[MACE-MPA-0 (machine-learned potential)] FNV (Cmmm) (remark: not the ground state; without LO-TO splitting): top zone-centre optical mode = 737 cm⁻¹
[MACE-MPA-0 (machine-learned potential)] N₃Nb₂Ta (Cm): volume = 10.9 Å3/atom
[LDA] CuNiRu₂ (P2/m), at 5 GPa: volume = 11.8 Å3/atom
[r2SCAN] defect chalcopyrite In₂Se₄Zn: formation energy = -0.75 eV/atom
[PBE] CdGeNP (P3m1), at 2 GPa: volume = 18.3 Å3/atom
[LDA] ZrHf2C3 (P-3m1), on the lattice of ZrTa2C3: average DOS within approximately ±0.2 eV of the Fermi level = 0.138 states/eV per atom
[LDA] AlPS₄ (I222), biaxially strained by +2.4% in the (001) plane, cell otherwise fixed: total energy per atom referenced to zero strain = 6.112 meV atom⁻¹, average in-plane normal stress (+ tensile, − compressive) = 1.745 GPa
[PBEsol] Ba2TiSnO6 (P4/mmm), -1% uniaxial strain along [001]: total energy per atom referenced to zero strain = 1.130 meV atom⁻¹, uniaxial normal stress (compression negative) = -2.554 GPa
[SevenNet-l3i5+D3(BJ) (machine-learned potential)] AgAlO2 (P63/mmc), +4.5% biaxial strain in the (0001) plane: volume = 12.0 Å3/atom [observed: unstrained AgAlO2 (P63/mmc): volume = 11.09 Å³/atom (diffraction)]
[PET-MAD-S 1.6 (machine-learned potential)] Cs₂F₃H₃Pt (Fmm2): volume = 19.6 Å3/atom
[r2SCAN] Ta3VO10 (Pm): directionally averaged hole effective mass (harmonic mean) = 2.928 m0
[HSE06@PBE] Al₂InN₃ (P3m1): computed band-gap energy = 1.66 eV
[PBEsol+D3(BJ)] Mg2ZnO3 (P-3m1), -0.5% uniaxial strain along [0001]: total energy per atom referenced to zero strain = 0.218 meV atom⁻¹, uniaxial normal stress (compression negative) = -1.522 GPa
[B3LYP] Ag₃AuCl₄ (P4̄3m): computed min. direct gap = 2.045 eV
[LDA] AuCu3Sn4 (P2/m), +3% uniaxial strain along [100], other dimensions held (remark: doubtful: the k-mesh, or the interpolation on it, may be too coarse): average DOS within approximately ±0.2 eV of the Fermi level = 0.341 states/eV per atom
[LDA] CdSeTeZn (R3m) (remark: doubtful: it includes the strain energy of another functional's geometry): formation energy = -0.46 eV/atom
[MACE-MPA-0 (machine-learned potential)] Mn₃O₆Ti (R3) (remark: without LO-TO splitting): top zone-centre optical mode = 593 cm⁻¹
[PBE] GeSi (Cm), shear strain of +1.5% between the [010] and [001] directions (remark: doubtful): average electron effective mass = 0.27 m0
[optB88-vdW] I₂PbSbY (P6̄m2): average electron effective mass = 0.29 m0
[PBEsol] Ba₂FeNbO₆ (Pmm2) (remark: doubtful: it includes the strain energy of another functional's geometry): formation energy = -2.59 eV/atom
[PBE+D3(BJ)] Sn3SSe5 (R3), +1.5% biaxial strain in the (0001) plane: lattice strain Δd/d0 of the (0001) planes = -1.795 %
[SCAN] CoNiPdSi₆ (Imm2), -1.6% [010] uniaxial strain: average DOS within approximately ±0.2 eV of the Fermi level = 0.142 states/eV per atom
[MACE-MPA-0 (machine-learned potential)] GeO₈Sn₃ (P2/m): bulk modulus K = 183 GPa
[MACE-MPA-0 (machine-learned potential)] LuO₃Sb (R3̄) (remark: without LO-TO splitting): top zone-centre optical mode = 704 cm⁻¹
[LDA] Al₂GaInN₄ (P4/mmm) (remark: doubtful: it includes the strain energy of another functional's geometry): formation energy = -0.74 eV/atom
[PBE+D3(BJ)] Se₄TaTi (P3̄m1): formation energy = -0.90 eV/atom
[PBE] Ge₂NiPt₃Si₂ (Pm), -2.4% (001) biaxial strain: longest center-to-vertex distance in the Ni coordination polyhedron = 2.981 Å, lattice strain Δd/d0 of the (001) planes = 2.708 %
[rVV10] Bi₂GeTe₄ (R3m), -3% (0001) biaxial strain: volume = 33.2 Å3/atom [observed: unstrained Bi2GeTe4 (R-3m): volume = 29.61 Å³/atom (diffraction)]
[r²SCAN+D3(BJ)] zincblende InP (F4̄3m), -0.5% [110] uniaxial strain: computed min. direct gap = 1.083 eV [observed: unstrained InP (zincblende, F-43m): band gap = 1.42 eV (0 K)]
[r2SCAN] Hf6CN3 (Pm): shortest bond length from Hf to its first coordination sphere = 2.256 Å, longest center-to-vertex distance in the Hf coordination polyhedron = 2.289 Å
[PBE+U] O₄TaV (I4₁md): cell length a = 6.699 Å, lattice parameter c = 6.168 Å
[SCAN] B2 AlCo (Pm3̄m), fixed CoFe cell: magnetization M = 0.05 μB per atom